Computed values

monoclinic Li₄Co₃Sn₅O₁₆ (#8) by r²SCAN -> calculated band gap on the k-point mesh, which may exceed the true gap (0 if below 0.1 eV) 0.00 eV
rhombohedral Li₂MgPbGe₂ (#160) by PET-OMat-S (machine-learned potential) -> ΔE_f -0.2 eV atom⁻¹
trigonal ordered GeS₁.₂₅Se₀.₇₅ (#156), sheared by +1.2% between the [11̄00] and [0001] axes by PBE+D3(BJ) -> density of electronic states g(E) within roughly 0.4 eV on either side of the Fermi level 0.184 states/eV per atom, ΔE vs. the undeformed cell 0.101 meV atom⁻¹, shear component of the stress tensor 0.129 GPa
orthorhombic ordered Sn₀.₅Ge₀.₁₂₅Si₀.₃₇₅ (#25), (010)-plane biaxial strain: +2.4% by rSCAN -> V/N 29 Å³/atom
KLaHf2O6 (Pmm2) by SevenNet-0 (machine-learned potential) -> G_H 72.36 GPa, E_Hill 185.9 GPa, ν_VRH 0.285, longitudinal sound speed in the polycrystalline material 5.692 km/s, transverse sound velocity v_t of the polycrystalline aggregate 3.123 km/s, Θ_D (elastic) 428.8 K
monoclinic Hf₂Ti₃NbN₆ (#12), (001)-plane biaxial strain: -1% by r²SCAN -> density of electronic states g(E) within roughly 0.4 eV on either side of the Fermi level 0.395 states/eV per atom, ΔE vs. the undeformed cell 4.432 meV atom⁻¹, mean in-plane stress (negative in compression) -6.612 GPa
hexagonal ZnSe (#194) by PBEsol -> mass density 6.485 g cm⁻³, mean nearest-neighbor separation 2.644 Å, a 3.749 Å, cell length c 6.074 Å, average of the 6 shortest interatomic distances from the Zn site 2.644 Å [expt.: ZnSe (cubic, F-43m): density 5.26 g/cm³]
GeSiO4 (C2), -2% biaxial strain in the (001) plane by LDA -> ΔE vs. the undeformed cell 2.692 meV atom⁻¹, mean in-plane stress (negative in compression) -1.579 GPa
hexagonal YSnPI₂ (#187), 6 GPa by r²SCAN+rVV10 -> a 4.297 Å, cell length c 10.65 Å, mass density 4.802 g cm⁻³, mean nearest-neighbor separation 2.904 Å, average of the 6 shortest interatomic distances from the Sn site 3.185 Å
rhombohedral ordered Ga₀.₈₇₅Al₀.₁₂₅Sb₀.₂₅As₀.₇₅ (#146) by PBE (remark: doubtful: it includes the strain energy of another functional's geometry) -> ΔE_f -0.2 eV atom⁻¹
rhombohedral PtAu (#166), (0001)-plane biaxial strain: +1.6%, cell clamped out of plane by PBE -> density of electronic states g(E) within roughly 0.2 eV on either side of the Fermi level 0.624 states/eV per atom, mean Fermi velocity ⟨v_F⟩ 6.001 10⁵ m/s
tetragonal Li₂CaI₄ (#111) by PBEsol -> lowest zone-center optical phonon frequency (negative if imaginary) 34.11 cm-1
WC-type MoN (#187) by r²SCAN -> Θ_D (elastic) 682.7 K
monoclinic AuAlCl₂Br₂ (#8) by PBEsol+D3(BJ) -> calculated smallest valence-to-conduction band gap at the same k-point 1.253 eV
tetragonal Gd₂CuO₄ (#139) by LDA (remark: doubtful) -> density of electronic states g(E) within roughly 0.2 eV on either side of the Fermi level 0.120 states/eV per atom, spin polarization near the Fermi level 21.32 %
monoclinic YTaO₄ (#14), lattice fixed to that of LaTaO₄ by r²SCAN+rVV10 -> calculated band gap 4.2 eV [expt.: YTaO4 (P2/c): optical gap 5.1 eV (at an unstated temperature, from absorption and luminescence, on a powder)]
hexagonal MoRu₉ (#187) by rev-vdW-DF2 -> density of electronic states g(E) within roughly 0.2 eV on either side of the Fermi level 0.869 states/eV per atom
monoclinic AlTaO₄ (#12) by PBEsol -> closest interatomic contact involving aluminum 1.821 Å
trigonal Sr₃O₂Se (#164) by WC -> ΔE_f -2.4 eV atom⁻¹
tetragonal ordered SnZr₀.₅Ti₀.₅O₃ (#123) by SevenNet-l3i5 (machine-learned potential) -> ΔE_f -2.2 eV atom⁻¹
tetragonal Ru₂Si₃, (001)-plane biaxial strain: +1.5%, cell clamped out of plane by PBEsol -> mean nearest-neighbor separation 2.344 Å, d_min(Si–first shell) 2.320 Å, maximum distance from Si to its first-shell neighbors 2.445 Å
Al5PAs3Sb (Imm2), +1.2% biaxial strain in the (001) plane by PBE -> V/N 24 Å³/atom
TaNb3Co12 (Pmm2) by PBE (remark: doubtful: it includes the strain energy of another functional's geometry) -> ΔE_f -0.1 eV atom⁻¹
trigonal WZrSSe₃ (#156) by PBE+D3(BJ) (remark: doubtful) -> density of electronic states g(E) within roughly 0.2 eV on either side of the Fermi level 0.185 states/eV per atom